Simulation summary

Sr3Ni6Si2P4 [Immm] by r2SCAN meta-GGA => computed energy band gap 0.00 eV
CdGe2O5 [P-1, No. 2] by HSE06 hybrid DFT => computed energy band gap 3.60 eV
Ca2ZnO3 [Cmc21] by HSE06 hybrid DFT => computed energy band gap 4.08 eV
Rb3RhF6 [Fm-3m, No. 225] by HSE06 hybrid DFT => computed energy band gap 4.79 eV
RaCu2O3 [Cmmm, No. 65] by r²SCAN+U => computed energy band gap 1.45 eV
Ruddlesden–Popper Ba3Sn2O7 by G0W0 with spin-orbit coupling => computed energy band gap 3.97 eV
La3MoO6 [R-3, No. 148] by r²SCAN+U => computed energy band gap 2.95 eV
YAl3N4 [Cm, No. 8] by DD-RSH-CAM with spin-orbit coupling => computed energy band gap 4.24 eV
Nb2SbS2 [P21/m] by r2SCAN meta-GGA => computed energy band gap 0.00 eV
chalcopyrite CuGaTe2 by an optimally tuned hybrid with spin-orbit coupling => computed energy band gap 1.24 eV [measured: band gap = 1.2 eV]
PrGeO [R-3m] by HSE06 hybrid DFT (remark: 4f levels left out) => computed energy band gap 0.98 eV
FeSi4P4 [P1] by HSE06 hybrid DFT => computed energy band gap 1.87 eV [measured: band gap = 1.18 eV (powder, diffuse reflectance)]
NiMnP2O7 [C2, No. 5] by r²SCAN+U => computed energy band gap 3.54 eV
ScSBr [Pmmn, No. 59] by HSE06 hybrid DFT => computed energy band gap 3.19 eV
Al2GeS [I-42d, No. 122] by HSE06 hybrid DFT => computed energy band gap 1.75 eV
rocksalt YSb by r²SCAN+rVV10 => computed energy band gap 0.00 eV
Rb3Ag3P2 [R-3m, No. 166] by TASK => computed energy band gap 2.19 eV
Ag2MgGeTe4 [I-4, No. 82] by HSE06 hybrid DFT => computed energy band gap 1.12 eV
InCl2 [Pnna, No. 52] by HSE06 hybrid DFT => computed energy band gap 4.13 eV
half-Heusler TiPtGe by HSEsol => computed energy band gap 1.66 eV
LiPbP3O9 [P-1, No. 2] by r²SCAN+rVV10 => computed energy band gap 5.17 eV
(CH8N5)(C4N5) [P2_1, No. 4] by an optimally tuned hybrid => computed energy band gap 6.76 eV
orthorhombic ZnAs by HSE06 hybrid DFT => computed energy band gap 0.90 eV [measured: band gap = 0.9 eV (diffuse reflectance)]
CsScW2O8 [P-3m1, No. 164] by HSE06 hybrid DFT => computed energy band gap 5.79 eV
MoZn6 [C2/m, No. 12] by r2SCAN meta-GGA => computed energy band gap 0.00 eV
Cu2CdSnTe2S2 [Fmm2, No. 42] by r²SCAN+rVV10 => computed energy band gap 0.00 eV
K4RuO4 [I4/m] by r²SCAN+rVV10 => computed energy band gap 0.70 eV
BiIrTe [P2_13, No. 198] by HSE06 hybrid DFT => computed energy band gap 0.98 eV
HfSiTe3 [Pnma, No. 62] by HSE06 hybrid DFT => computed energy band gap 0.36 eV
SrCeO3 [Pnma, No. 62] by HSE06 hybrid DFT => computed energy band gap 4.22 eV
InAsS3 [Cmc2_1, No. 36] by HSEsol => computed energy band gap 1.45 eV
β-TaON [P21/c] by HSE06 hybrid DFT => computed energy band gap 3.09 eV [measured: band gap = 2.5 eV (approximate value)]